Zr₃Al (Pm-3m), at 4 GPa | r²SCAN | V/N: 20 A^3/atom [measured: Zr3Al (Pm-3m) at ambient pressure: volume = 21.18 Å³/atom (diffraction)]
CaCN2 (R-3m), +1.5% uniaxial strain along [0001] | PBEsol (remark: without LO-TO splitting) | maximum zone-center phonon frequency (no LO-TO splitting): 2049 1/cm [measured: unstrained CaCN2 (R-3m): highest zone-centre phonon = 2031 cm⁻¹ (powder, IR absorption)]
hexagonal ZnS, ε_biax = +0.8% in the (0001) plane | Stillinger-Weber (force field) | V/N: 20 A^3/atom [measured: unstrained ZnS (P63mc): volume = 19.81 Å³/atom (diffraction)]
TiRu (Pm-3m), cell parameters taken from HfRu | PBEsol | elastic constant C44: 51.81 GPa | intraband plasma frequency ω_p (isotropic average): 3.945 eV | directionally averaged resistivity–mean free path product: 19.69 10⁻¹⁶ Ω m² | Hill-averaged Poisson ratio: 0.232 | aggregate compressional wave velocity V_P: 5.230 km/s | speed of sound (shear waves, polycrystal): 3.088 km/s
RuPtAgGa (F-43m), cell parameters taken from RuPtAgAl | r²SCAN | density of states N(E) averaged over approximately E_F ± 0.2 eV: 0.850 states/eV per atom | average Fermi velocity: 3.792 10⁵ m/s | intraband plasma frequency ω_p (isotropic average): 5.225 eV | directionally averaged resistivity–mean free path product: 7.751 10⁻¹⁶ Ω m²
ordered Cd₀.₅Mg₀.₅Se (R3m) | LDA | V/N: 26 A^3/atom
B1 CaS, ε_biax = +1.6% in the (111) plane | r²SCAN | E_strain: 4.143 meV per atom | half-trace of the in-plane stress tensor (compression negative): 1.825 GPa
TiAl3-type VPt₃ | PBEsol | density of states N(E) averaged over approximately E_F ± 0.2 eV: 0.934 states/eV per atom | average Fermi velocity: 2.999 10⁵ m/s | DOS spin polarization near E_F: 25.31 % | highest spin magnetic moment among all atomic sites: 0.459 Bohr magnetons [measured: VPt3 (phase not stated): ordered moment = 1 μB (for V, 1.7 K, atomically ordered)]
ordered Hf₀.₅Zr₀.₅B (P4/mmm) | PBEsol | V/N: 14 A^3/atom
L12 AuAg₃ | PBE (remark: doubtful) | average Fermi velocity: 10.68 10⁵ m/s
tetragonal BaFe₂As₂ | PBEsol | density of states N(E) averaged over approximately E_F ± 0.2 eV: 0.665 states/eV per atom
AgPdSn₂ (P-3m1) | r²SCAN | theoretical bandgap energy: 0.0 eV
NaCl-type InSe | PET-OMAD-S (machine-learned potential) | V/N: 25 A^3/atom
TiSiC₂ (P3m1), -1% uniaxial deformation along [1-100] | r²SCAN | unit-cell parameter a: 3.214 angstrom | unit cell dimension c: 5.163 angstrom | density: 3.572 g cm⁻³ | average nearest-neighbor distance ⟨d_NN⟩: 1.912 angstrom | distance from titanium to the closest atom in its first coordination shell: 1.969 angstrom | distance from Ti to its farthest first-shell neighbor: 2.115 angstrom
hcp Ag, initial structure: hcp | MACE-MPA-0 (machine-learned potential) | V/N: 18 A^3/atom [measured: volume = 17.81 Å³/atom (diffraction)]
fcc Hf | r²SCAN | electron-phonon resistivity at 300 K: 30 μΩ-cm [measured: Hf (P63/mmc): resistivity = 35.5 μΩ cm (polycrystal, 293 K, arc-melted crystal bar, interpolated between measured temperatures)]